{"compound": "La2Pd4Ga3Al", "space_group": "P-4m2", "system": "neutral Pd vacancy (site 3 of 3), 30-atom cell", "method": "PBEsol", "density of states within about 0.4 eV of the Fermi level [states/eV per atom]": 0.710}
{"compound": "ZnPd8Mg2", "space_group": "P4/mmm, No. 123", "system": "Au(Mg) defect, 25% Au", "method": "optB86b-vdW", "density of states within about 0.4 eV of the Fermi level [states/eV per atom]": 0.796}
{"compound": "Zr2HfCo6Si6", "space_group": "I4/mmm, No. 139", "system": "Bi(Si) defect (site 1 of 3), 16.7% Bi", "method": "PBEsol", "density of states within about 0.4 eV of the Fermi level [states/eV per atom]": 0.679}
{"compound": "CoTi2Si2", "space_group": "P4/mbm", "system": "neutral Ti vacancy, 30-atom cell", "method": "r²SCAN", "density of states within about 0.4 eV of the Fermi level [states/eV per atom]": 0.534}
{"compound": "Zn2Au2YMg", "space_group": "P-3m1, No. 164", "system": "Ga(Zn) defect, 1 in 12", "method": "HSE06", "density of states within about 0.4 eV of the Fermi level [states/eV per atom]": 0.379}
{"compound": "PdPt3CaB", "space_group": "P6/mmm, No. 191", "method": "r²SCAN", "density of states within about 0.4 eV of the Fermi level [states/eV per atom]": 0.406}
{"compound": "NiPtSr6", "space_group": "P-31c, No. 163", "system": "Ir(Pt) defect, 1 in 4", "method": "r²SCAN", "density of states within about 0.4 eV of the Fermi level [states/eV per atom]": 0.625}
{"compound": "FeB", "space_group": "Pnma, No. 62", "method": "r²SCAN", "density of states within about 0.4 eV of the Fermi level [states/eV per atom]": 0.600, "spin polarisation near the Fermi level [%]": -35.44, "largest spin moment on one atom [μB]": 1.894, "expt.": "ordered moment = 1.1 μB (for Fe, 4 K, magnetisation)"}
{"compound": "Mo5V3N8", "space_group": "P-3m1, No. 164", "method": "GAM", "density of states within about 0.4 eV of the Fermi level [states/eV per atom]": 0.511}
{"compound": "gamma2-Mn5Al8", "space_group": "R3m", "system": "Ag substituting for Mn (next to 6 Al and 6 Mn), 1 in 10", "method": "r2SCAN+rVV10", "density of states within about 0.4 eV of the Fermi level [states/eV per atom]": 0.495, "spin polarisation near the Fermi level [%]": -28.01, "largest spin moment on one atom [μB]": 3.531}
{"compound": "Sc4SiTe3", "space_group": "I4/mmm, No. 139", "method": "r2SCAN+rVV10", "density of states within about 0.4 eV of the Fermi level [states/eV per atom]": 0.448}
{"compound": "GaCo2W", "space_group": "P4/mmm, No. 123", "method": "HSE06", "density of states within about 0.4 eV of the Fermi level [states/eV per atom]": 0.255}
{"compound": "Sn2AgSb3", "space_group": "Cc, No. 9", "system": "In(Sn) defect (site 2 of 2), 1 in 12", "method": "PBEsol", "density of states within about 0.4 eV of the Fermi level [states/eV per atom]": 0.209}
{"compound": "Zr2TiVS8", "space_group": "P2/m", "system": "Se substituting for S (site 4 of 4), 1 in 16", "method": "HSE06+D3(BJ)", "density of states within about 0.4 eV of the Fermi level [states/eV per atom]": 0.021, "spin polarisation near the Fermi level [%]": 55.42, "net spin moment of the cell [μB]": 2, "largest spin moment on one atom [μB]": 1.759}
{"compound": "Ga2Ni3Ba", "space_group": "P-1, No. 2", "method": "PBEsol", "density of states within about 0.4 eV of the Fermi level [states/eV per atom]": 0.677}
{"compound": "Fe13Ge3", "space_group": "Pm-3m, No. 221", "system": "Sb(Fe) defect (site 4 of 4), 1 in 26", "method": "PBEsol", "density of states within about 0.4 eV of the Fermi level [states/eV per atom]": 0.853, "spin polarisation near the Fermi level [%]": -11.95, "net spin moment of the cell [μB]": 49.95, "largest spin moment on one atom [μB]": 2.482}